First-principles data

Calculations on Ag6CS [P-6m2] with SevenNet-l3i5 (machine-learned potential) (remark: without LO-TO splitting) yield a highest zone-center phonon of 447 cm⁻¹.

With PET-OMAD-S (machine-learned potential), we obtain for TiW2Ge3Si3 [Cm] a volume of 14 Å³ per atom.

With rev-vdW-DF2, we obtain for Pd3AlPb2Cl2 [Imm2] (remark: doubtful: the k-mesh, or the interpolation on it, may be too coarse) a density of states within about 0.2 eV of the Fermi level of 0.336 states/eV per atom.

With PBEsol, we obtain for ZrAl2 [Fd-3m] a formation energy of -0.5 eV per atom. Experiment gives ZrAl2 (P63/mmc) a formation enthalpy of -40.8 kcal/mol, or -0.59 eV/atom (298 K).

Calculations on tetragonal calcium titanium trioxide perovskite (+1% biaxial strain in the (001) plane) with PBE yield a volume of 12 Å³ per atom. Experimentally, unstrained CaTiO3 (I4/mcm) has a volume of 11.76 Å³/atom (298 K, diffraction).

Calculations on GaAlO3 [R3c] (+1.2% biaxial strain in the (0001) plane) with PET-OMat-S (machine-learned potential) yield a volume of 10 Å³ per atom.

With PBE, we obtain for InAlN2 [R-3m] (on the lattice of ScAlN2) a static dielectric constant of 23.

With PBE, we obtain for double perovskite strontium aluminum tantalate [Fm-3m] a static dielectric constant of 27. Measurements on Sr2AlTaO6 (Fm-3m) find a static permittivity of 11.78 (cubic, ordered).